Simulation summary

When hexagonal VSe (space group P63/mmc) ([0001] axis strained uniaxially by -1%) is calculated with r2SCAN-L (remark: not the ground state), the volume is 19 A^3/atom. Experimentally, unstrained VSe (P63/mmc) has a volume of 16.59 Å³/atom (diffraction).

We ran HSEsol on C15b MgYNi4 (remark: without LO-TO splitting) and found that its highest phonon wavenumber at q = 0 (without LO–TO splitting) is 317 cm^-1.

We ran SevenNet-l3i5 (machine-learned potential) on tetragonal ordered BaCd2PSb0.5As0.5 (space group I4mm) and found that its formation energy is -0.5 eV/atom.

When rhombohedral Sr2BiNbO6 (space group R-3) is calculated with PBEsol, the second-order elastic constant C13 is 77.03 GPa, the second-order elastic constant C33 is 178.1 GPa, the second-order elastic constant C44 is 26.75 GPa, the Hill-averaged Poisson ratio is 0.368, the polycrystalline longitudinal sound velocity is 5.234 km s⁻¹ and the transverse acoustic velocity v_T in polycrystalline form is 2.391 km s⁻¹.

We ran PBEsol on rhombohedral MgGeN2 (space group R-3m) and found that its ε(0) is 22.

When Si7C (space group Amm2) (+2.25% shear strain between [100] and [001]) is calculated with PBEsol, the density of states within about 0.2 eV of the Fermi energy is 0.115 states/eV per atom, the strain energy is 2.019 meV per atom and the shear stress is 1.656 GPa.

When rhombohedral NaNdSe2 (space group R-3m) is calculated with PBEsol, the volume is 26 A^3/atom.

When tetragonal TiTa2Ru3 (space group P4/mmm) is calculated with PBEsol, the volume is 15 A^3/atom.

When Mg3Pd2In (space group P4/mmm) is calculated with OFR2, the formation energy is -0.5 eV/atom.

When NbMo3V8 (space group P-4m2) is calculated with PET-OMat-S (machine-learned potential), the arithmetic mean of the Voigt and Reuss shear moduli is 70.07 GPa, the E_VRH is 188.1 GPa, the largest normal-mode wavenumber at the simulation cell's Brillouin-zone center is 421.7 cm^-1, the NbV2–MoV2 mixing energy (Fd-3m endmembers as reference) is -16.41 meV per atom, the Hill-averaged Poisson ratio is 0.342 and the polycrystalline longitudinal sound velocity is 6.246 km s⁻¹.

We ran r2SCAN-L on rock-salt ScSe (space group Fm-3m) (-0.75% biaxial strain in the (110) plane) and found that its volume is 20 A^3/atom. Measurements on unstrained ScSe (Fm-3m) find a volume of 20.09 Å³/atom (diffraction).

We ran PET-OMat-S (machine-learned potential) on orthorhombic Mg3Pt2Cu (space group Cmmm) and found that its formation energy is -0.6 eV/atom.